First-principles data

We ran PET-MAD-S 1.6+D3(BJ) (machine-learned potential) on C10H8BF2N2 in P-1 and found that its volume is 9.9 Å³ per atom.
We ran r2SCAN+D3(BJ) on TiN2O6F2 in P-3m1 and found that its volume is 10.7 Å³ per atom.
We ran SevenNet-0 (machine-learned potential) on SnO2 (tin dioxide) in Fd-3m (-1.2% uniaxial strain along [110]) and found that its volume is 15.4 Å³ per atom. In the lab, unstrained SnO2 (P42/mnm) shows a volume of 11.92 Å³/atom (diffraction).
We ran HSE06+D3 on C20H18 in C2 and found that its volume is 8.9 Å³ per atom. In experiments on it, the volume is 9.16 Å³/atom (130 K, diffraction).
When Ag2CaSnO4 (silver calcium tin oxide) in P2/m is calculated with PBEsol, the volume is 13.5 Å³ per atom.
We ran MACE-MPA-0 (machine-learned potential) on Be2STe in Pmc2_1 and found that its volume is 19.0 Å³ per atom.
When Tl4MnSnF12 (thallium manganese tin fluoride) in R-3m is calculated with r²SCAN, the volume is 17.4 Å³ per atom.
When Cu2Te (copper(I) telluride) in Cmcm (-1% biaxial strain in the (010) plane) is calculated with r2SCAN+D3(BJ), the volume is 18.9 Å³ per atom.
When Ru4AgPt3Al8 in I4/mmm is calculated with PBEsol, the volume is 13.7 Å³ per atom.
We ran r²SCAN on B5P2NSb2 in R3m and found that its volume is 13.2 Å³ per atom.
We ran r2SCAN+D3(BJ) on C7H5Br2NO2 in P-1 (-1% uniaxial strain along [001]) and found that its volume is 12.0 Å³ per atom. In the lab, unstrained C7H5Br2NO2 (P-1) shows a volume of 12.35 Å³/atom (293 K, diffraction).
We ran r²SCAN on Sr2LaInTe4 (strontium lanthanum indium telluride) in P2/m and found that its volume is 37.3 Å³ per atom.